First-principles data

When bulk MgO (NaCl type, Fm-3m) is measured, the band gap is 8.0 eV. HSE06@PBE predicts that the (10-10) surface of wurtzite MgO (P63mc) (14.3 Å film) has a calculated band gap of 4.53 eV.

HSE06 hybrid DFT gives a thin film exposing the (11-20) face of NaCrSe2 (ca. 8 Å thick, in the ordered crystal's own setting, outermost Na sites occupied by Cu) a largest spin moment on one atom of 3.290 μB.

r2SCAN meta-GGA gives lacunar spinel V4GaS8(0 0 1) (F-43m) (d_slab = 9.6 Å) a net moment of 0.38 μB/atom.

DFT (PBE) gives Mg3Sn (P63/mmc) a lowest optical phonon at the zone centre (negative if imaginary) of 77.00 cm⁻¹.

DFT (PBEsol) predicts that trigonal NbTiN2 (P-3m1) has a volume of 10.1 Å³/atom.

HSE06@PBE predicts that trigonal ordered Mg0.5Zn0.5O(11-20) (P3m1) (d_slab = 4.9 Å) has an electron affinity of 3.25 eV.

Experiment gives GaS (P63/mmc) an ionisation energy of 6.5 eV (ultraviolet photoemission in ultrahigh vacuum). revPBE+D3(BJ) gives a sheet of beta-GaS (P63/mmc) (2 layers) an ionization energy of 5.92 eV.

WC predicts that hexagonal InGa3C3 (P-6m2) has a density of states within about 0.2 eV of the Fermi level of 0.267 states/eV per atom.

PBE+D3(BJ) predicts that an ultrathin sheet of monoclinic Cr2MoS6 (C2/m) (1 layer thick) has a net moment of 0.14 μB/atom.

Measurements on GaN (P63mc) find an ionisation energy of 7.5 eV (p-type; sum of electron affinity and band gap). DFT (PBE) gives the (110) surface of zinc-blende GaN (F-43m) (11.3 Å film) an ionization energy of 5.74 eV.

r2SCAN meta-GGA gives a neutral selenium antisite on the zinc site in tetragonal Li2ZnOSe (P4/mmm) (40-atom supercell) (remark: doubtful) a calculated widest gap near the Fermi level of 0.333 eV.

In experiments on GeSe (Pnma), the band gap is 1.26 eV (nanostructure, 4 layers, diffuse reflectance). rev-vdW-DF2 gives an ultrathin sheet of α-germanium monoselenide (Pnma) (4-layer slab) a calculated band gap of 0.80 eV.

DFT (PBE) gives trigonal MoSiC2(11-20) (P3m1) (d_slab = 4.7 Å) a surface energy of 1.88 J/m2.

DFT (PBEsol) gives the (100) surface of In2GaAs3 (Imm2) (8.4 Å film) a calculated band gap of 0.96 eV.

In the lab, HfSiO4 (amorphous) shows a band gap of 6.0 eV. HSE06@PBE predicts that tetragonal HfSiO4 (hafnium orthosilicate) (I-4m2) has a calculated band gap of 5.78 eV.

DFT (PBE) gives monoclinic Ga2AlN2P (Cm) a lattice constant a of 12.80 Å, a lattice constant b of 3.398 Å, a lattice constant c of 8.145 Å and a β of the conventional cell of 106.1 °.